Simulation summary

PBEsol run on tetragonal ordered MgSi0.5Sn0.5 (I4/mmm) finished: elastic stiffness coefficient c13 = 42.34 GPa, elastic stiffness coefficient c33 = 99.14 GPa, elastic stiffness coefficient c44 = 13.36 GPa, polarization-averaged intraband plasma energy = 9.052 eV, basal-plane Drude plasma energy ħω_p = 9.739 eV, c-axis Drude plasma frequency = 7.489 eV
PBEsol run on trigonal InAl3B2Sb6 (P3m1) finished: bulk modulus B = 57 GPa
LDA run on PdSnS4 (C2/m) finished: calculated energy band gap = 0.2 eV
rev-vdW-DF2 run on Fe3Cd (Cmmm) (remark: doubtful: a reported test of magnetic order or of stability may not show what is said of it) finished: largest atomic spin magnetic moment = 2.437 μ_B
r2SCAN+rVV10 run on orthorhombic Cu2MnTiS2Se2 (Fmm2) (remark: not the ground state) finished: largest atomic spin magnetic moment = 4.271 μ_B
LDA run on Ta2WN3 (P-62c), on the lattice of Ta2NbN3 finished: DOS within ~0.4 eV of E_F = 0.383 states/eV per atom
HSE06 run on KCdSbCl6 (P312), -2% biaxial strain in the (0001) plane finished: lowest zone-center optical phonon frequency (negative if imaginary) = 32.77 cm^-1
HSE06 run on orthorhombic Si6Sn2CGe3 (Fmm2) finished: orientationally averaged effective hole mass (harmonic average) = 0.281 m₀, arithmetic mean of the Voigt and Reuss shear moduli = 48.59 GPa, Hill-averaged Young's modulus = 121.2 GPa, highest phonon frequency at q = 0 for the cell used in the calculation = 682.8 cm^-1, ΔH_mix relative to Si2CGe (Fmm2) and Si2SnGe (Fmm2) = 40.33 meV per atom, Poisson's ratio (Voigt–Reuss–Hill average) = 0.247
GFN1-xTB (tight binding) run on SnSi3 (Imm2), +1.6% uniaxial strain along [001] finished: E_strain = 1.837 meV per atom, uniaxial stress (tension positive) = 1.511 GPa
PBEsol run on tetragonal VRu2Zn (P4/mmm), pressurized to 4 GPa (remark: without LO-TO splitting) finished: ω_max(Γ) = 263 cm^-1
HSE06 run on monoclinic Fe8CoNi3 (C2/m) finished: formation energy per atom = -0.2 eV atom⁻¹
MS-PBEl run on tetragonal YScV2O8 (I-4), (001) in-plane biaxial strain of -0.75% finished: cell volume per atom = 11 Å3/atom
Stillinger-Weber (force field) run on orthorhombic Hg4ZnSe4Te (Imm2) finished: lowest zone-center optical phonon frequency (negative if imaginary) = 35.82 cm^-1
BEEF-vdW run on monoclinic GaBNSb (Cm) finished: DOS within ~0.4 eV of E_F = 0.156 states/eV per atom
PBEsol run on cubic Hf3TaO (Pm-3m), uniaxial strain ∥ [110]: +4.5% finished: lowest zone-center optical phonon frequency (negative if imaginary) = 99.71 cm^-1
HSE06 run on orthorhombic V2WGe2Si4 (C222) finished: calculated energy band gap = 0.0 eV
LDA run on tetragonal InGa3P2Sb2 (P-4m2), ε_biax = -3% in the (001) plane, all other strains zero finished: E_strain = 23.00 meV per atom, average of the two in-plane principal stresses (tension taken as positive) = -5.256 GPa
PET-OMat-S (machine-learned potential) run on Sc2ZrTiAu8 (I4/mmm) (remark: without LO-TO splitting) finished: ω_max(Γ) = 232 cm^-1
PBEsol run on tetragonal Al4P2AsSb (I-42m) (remark: doubtful) finished: ε_∞ (isotropic average) = 9.675, average lattice thermal conductivity at room temperature = 29.34 W m⁻¹ K⁻¹, in-plane (⊥ c) lattice thermal conductivity at room temperature = 31.83 W m⁻¹ K⁻¹, κ_L along the c axis at room temperature = 24.36 W m⁻¹ K⁻¹, κ_l,avg (300 K, no isotope scattering) = 29.87 W m⁻¹ K⁻¹, orientationally averaged refractive index in the long-wavelength limit = 3.110
r²SCAN run on Sc6Sn2N (P-3m1) finished: DOS within ~0.2 eV of E_F = 1.211 states/eV per atom
r²SCAN run on monoclinic CdZn2SeTe2 (P2), uniaxial strain ∥ [010]: +2.4% (remark: without LO-TO splitting) finished: ω_max(Γ) = 195 cm^-1
SevenNet-l3i5 (machine-learned potential) run on LiSrSb (P-6m2) finished: cell volume per atom = 29 Å3/atom [expt.: LiSrSb (Pnma): volume 27.29 Å³/atom (diffraction)]
HSE12s run on Cu2HfP2 (P-3m1), at 4 GPa finished: cell volume per atom = 15 Å3/atom
PET-OMAD-S (machine-learned potential) run on trigonal ordered Hg0.5Cd0.5S (P3m1) finished: cell volume per atom = 25 Å3/atom